DFT results

[r2SCAN meta-GGA] Ru2GeSi (P4/mmm), -1% biaxial strain in the (110) plane: calculated band-gap energy = 0.00 eV [measured: unstrained RuSi0.5Ge0.5 (alloy, P213): band gap 0.2 eV (electrical transport)]
[DFT (PBEsol)] cubic SrTiO3, (110)-plane biaxial strain: +0.8% (remark: without LO-TO splitting): ω_max(Γ) = 530 cm-1 [measured: unstrained SrTiO3 (cubic perovskite, Pm-3m): highest zone-centre phonon 546 cm⁻¹ (earlier experimental reports)]
[rev-vdW-DF2] NbMo2ReS8 (P3m1), (0001)-plane biaxial strain: +1.5% (remark: doubtful): maximum spin magnetic moment on a single atom = 0.307 μB
[DFT (PBE)] ordered Hg0.5Zn0.5S (P63mc), external pressure of 3 GPa: conduction-band effective mass = 0.07 m₀